Hf2CoPt3Si4 [C222] was studied in LAK (remark: doubtful: it includes the strain energy of another functional's geometry), where its formation energy per atom equals -0.7 eV per atom. Within revPBE, Sn2Ge2SeTe3 [Cm] (-1% strain applied along the [001] axis) is found to have an atomic volume of 31 Å3/atom. Within DFT-PBE, Pb2ZrTiO6 [P4/mmm] is found to have a harmonic mean of the directional hole effective masses of 0.457 m_e. Within GW (G0W0 from PBEsol), Mg2AsI [R3m] (+3% strain applied along the [11-20] axis) is found to have a calculated electronic band gap of 1.4 eV. NbTi3Si2Ge2 [Pmm2] was studied in PET-OMAD-S (machine-learned potential), where its Voigt–Reuss–Hill shear modulus equals 73.19 GPa, its Hill-averaged Young's modulus equals 187.4 GPa, its Poisson's ratio from the Hill-averaged bulk and shear moduli equals 0.281, its longitudinal sound velocity v_l (polycrystalline) equals 6.365 km s⁻¹, its transverse acoustic velocity v_T in polycrystalline form equals 3.515 km s⁻¹ and its θ_D from elastic constants equals 469.2 K. Within hybrid DFT (HSE06), GaAlN2 [R3m] (with the lattice vectors of InAlN2) is found to have a calculated electronic band gap of 2.5 eV. hexagonal FeS [P63/mmc] (with the lattice vectors of FeSe) was studied in DFT-PBEsol, where its lowest zone-center optical phonon frequency (negative if imaginary) equals 59.21 cm⁻¹. Within LAK, NaLaTi2O6 [Fm-3m] (remark: doubtful: it includes the strain energy of another functional's geometry) is found to have an E − E(P4/mmm) of 29.74 meV/atom. Ba2TiSnO6 [Fm-3m] (+1.6% biaxial strain parallel to (001)) was studied in DFT-PBEsol, where its ε(0) equals 39. Within DFT-PBE, an isolated sheet of ZrMo2O8 (biaxial strain ε_∥ = +0.5%) is found to have a calculated electronic band gap of 3.2 eV. AgAuY2O4 [P-6m2] was studied in revPBE (remark: doubtful: it includes the strain energy of another functional's geometry), where its formation energy per atom equals -2.2 eV per atom. Within DFT-PBE, Co2Cu [P-3m1] (+2% biaxial strain parallel to (0001)) is found to have a calculated electronic band gap of 0.0 eV. InGaN2 [R3m] was studied in DFT-PBE, where its cell length a equals 3.394 Å, its cell length c equals 16.73 Å, its density ρ equals 6.342 g/cm³ and its nearest-neighbor distance averaged over all atoms equals 2.017 Å. Within DFT-PBE, RuCoNiSi6 [P3m1] is found to have a near-Fermi-level density of states (DOS, window half-width ≈ 0.2 eV) of 0.382 states/eV per atom. HfZrS2Se2 [Cm] (+1.5% uniaxial strain along [001]) was studied in PBE+D3(BJ), where its harmonic mean of the directional hole effective masses equals 0.300 m_e, its strain energy per atom equals 1.836 meV/atom and its axial stress under uniaxial loading (tensile positive) equals 1.757 GPa. Within DFT (r2SCAN), ZrSiC2 [P3m1] (+1.6% (0001) biaxial strain, out-of-plane dimension fixed) is found to have a nearest-neighbor distance averaged over all atoms of 2.000 Å, a minimum first-shell distance around C of 1.887 Å and a maximum first-shell bond length around carbon of 2.223 Å. Hf4ZrN5 [Immm] (+1.5% biaxial strain parallel to (001)) was studied in DFT (r2SCAN), where its maximum first-shell bond length around hafnium equals 2.298 Å and its out-of-plane strain normal to (001) equals -1.076 %. Cs2InCuO2 [C2/m] (with the lattice vectors of Cs2AgCuO2) was studied in DFT-PBEsol, where its θ_D from elastic constants equals 112.5 K. Within DFT-PBEsol, Ba2AlTaO6 [Fm-3m] is found to have a θ_D from elastic constants of 525.6 K. Measurements on unstrained YH3 (P-3c1) find a volume of 9.57 Å³/atom (diffraction). fcc YH3 (+1.2% biaxial strain parallel to (001)) was studied in DFT (r2SCAN), where its atomic volume equals 9 Å3/atom. Hf3ZrO8 [P-4m2] (-1% biaxial strain parallel to (001)) was studied in DFT-PBE (remark: doubtful), where its harmonic mean of the directional hole effective masses equals 1.212 m_e. Within DFT-PBE, Co3NiSi4 [R3] (at 4 GPa) is found to have a cell length a of 6.239 Å, a cell length c of 7.680 Å, a density ρ of 6.692 g/cm³, a nearest-neighbor distance averaged over all atoms of 2.314 Å, a minimum first-shell distance around Ni of 2.338 Å and a maximum first-shell bond length around nickel of 2.719 Å. Measurements on unstrained Hf (hexagonal, P63/mmc) find a = 3.188, c = 5.042 Å (293 K). Measurements on unstrained Hf (α, P63/mmc) find a density of 13.3 g/cm³. Within DFT-PBEsol, hcp Hf [P63/mmc] (+0.75% biaxial strain parallel to (10-10)) is found to have a cell length c of 5.027 Å, a density ρ of 13.63 g/cm³, a nearest-neighbor distance averaged over all atoms of 3.105 Å, a minimum first-shell distance around Hf of 3.105 Å, a maximum first-shell bond length around hafnium of 3.180 Å and an out-of-plane strain normal to (10-10) of -0.522 %. HfZrN2 [P-6m2] (-0.5% strain applied along the [1-100] axis) was studied in LAK, where its near-Fermi-level density of states (DOS, window half-width ≈ 0.2 eV) equals 0.259 states/eV per atom, its strain energy per atom equals 0.444 meV/atom and its axial stress under uniaxial loading (tensile positive) equals -2.239 GPa.